Crystal & Space group & System & Functional & Remark & Result & observed \\
\hline
Lu2ReO4F5 & C2/c, #15 & - & r2SCAN meta-GGA & - & ΔEf -3.27 eV atom⁻¹ & - \\
Sc2O & I41/amd & - & r2SCAN meta-GGA & - & volume 15.6 Å³ per atom & - \\
Ni5SiB2 & I4/mcm & - & r2SCAN, for the best-conducting or the mean polarisation & above a zero of ε1 at 2.94 eV that is too damped to count & lowest plasmon energy ħω_p (highest-conductivity or averaged polarization) 22.60 eV & - \\
Sc3AsSe2I2 & Immm & - & r2SCAN meta-GGA & - & clamped-ion permittivity ε∞ computed with the r2SCAN functional 8.97 & - \\
BaCu8As4 & I4/m, #87 & - & r2SCAN+rVV10 & - & current spin polarization P (majority minus minority) 0.0 %; Fermi velocity (RMS average) 4.66 10⁵ m/s; minimum plasma frequency over all directions 2.42 eV; resistivity–MFP product 22.7 10⁻¹⁶ Ω m²; ρ0λ along the optimal transport axis 12.4 10⁻¹⁶ Ω m²; ρ0λ along the worst transport axis 38.8 10⁻¹⁶ Ω m² & - \\
YbGa3 & Pm-3m, #221 & - & r2SCAN meta-GGA & - & ΔEf -0.48 eV atom⁻¹ & - \\
LiUSiO5 & Cc & - & r2SCAN meta-GGA & - & calculated direct band gap 1.78 eV & - \\
rock-salt LaAs & Fm-3m & - & r2SCAN meta-GGA & - & net magnetic moment μ 0.00 Bohr magnetons per atom & - \\
RbAuF2 & R-3m & - & r2SCAN meta-GGA & - & mass density 5.15 g cm⁻³; E_compound − E_competing phases 105 meV/atom; cohesion energy 3.31 eV atom⁻¹ & - \\
ThSbAs & I4/mmm & - & isotropic Eliashberg theory in PBEsol & - & Tc (isotropic Migdal–Eliashberg) 0.0 K & - \\
Ti(SeO3)(SeO4) & P3, #143 & - & r2SCAN+rVV10 & - & mass density 3.70 g cm⁻³; E_compound − E_competing phases 21 meV/atom; cohesion energy 4.52 eV atom⁻¹ & - \\
LiTaOF4 & Cc, #9 & - & r2SCAN meta-GGA & - & volume 13.2 Å³ per atom & - \\
Sr2HfSnO6 & R-3, #148 & - & r2SCAN meta-GGA & - & mass density 7.00 g cm⁻³; E_compound − E_competing phases -5 meV/atom; cohesion energy 6.10 eV atom⁻¹ & - \\
Zn4TeI6 & F-43m, #216 & - & r2SCAN meta-GGA & - & pressure coefficient of the mean refractive index 33.57 10⁻³ per GPa; stress-optical constant C_max 32.87 per TPa; largest longitudinal-mode acousto-optic figure of merit 34.23 10⁻¹⁵ s³/kg; max. Brillouin FOM (n⁷p²/ρv) 433.9 10⁻⁹ m² s/kg & - \\
Hg2Zn3(CN)4Cl2 & Cm, #8 & - & r2SCAN+rVV10 & - & frequency of the lowest Γ-point optical mode -17 cm-1; highest zone-centre phonon wavenumber with the longitudinal-optical (LO) correction 2281 cm-1 & - \\
NaAu(IO3)4 & P1 & - & r2SCAN meta-GGA & - & volume 15.7 Å³ per atom & volume = 15.52 Å³/atom (293 K, diffraction) \\
UOCl4 & I4/m, #87 & - & an independent-particle absorption spectrum (r2SCAN+D4, shifted to HSE06's gap) & - & electronic contribution to the relative permittivity at the independent-particle level 4.04; Δn(ω→0) in the IPA 0.150; static refractive index in the independent-particle approximation 2.01; Abbe number 10.1; calculated offset of the absorption edge above Eg 0.19 eV & - \\
scandium oxide chloride & Pmmn, #59 & - & rev-vdW-DF2 & - & net magnetic moment μ 0.00 Bohr magnetons per atom & - \\
RbZn2Sb2 & I4/mmm, #139 & - & phonons alone in r2SCAN, at 300 K & - & mean free path of conduction electrons at 300 K with the r2SCAN meta-GGA 8.0 nm & - \\
ThOs2Si2 & I4/mmm, #139 & - & r2SCAN meta-GGA & - & mass density 12.75 g cm⁻³; E_compound − E_competing phases -141 meV/atom; cohesion energy 7.13 eV atom⁻¹; total density of states (TDOS) at EF 0.49 per eV per atom & - \\
Na3Y2SbO4 & P-3m1, #164 & - & r2SCAN meta-GGA & - & mass density 4.40 g cm⁻³; E_compound − E_competing phases 56 meV/atom; cohesion energy 5.01 eV atom⁻¹; total density of states (TDOS) at EF 0.04 per eV per atom & - \\
barium diazide & I422, #97 & - & HSE06 hybrid DFT & - & calculated bandgap 5.24 eV & - \\
NbO2(ClO2) & P21, #4 & - & r2SCAN+rVV10 & - & wavenumber of the softest optical phonon 57 cm-1; highest zone-centre phonon wavenumber with the longitudinal-optical (LO) correction 933 cm-1; total hyperbolic bandwidth 658 cm-1; lowest polar phonon frequency 57 cm-1 & - \\
Tl2Hg3SeS3 & Cc, #9 & nonmagnetic calculation & r2SCAN+rVV10 & - & mass density 8.40 g cm⁻³; cohesion energy 2.41 eV atom⁻¹ & - \\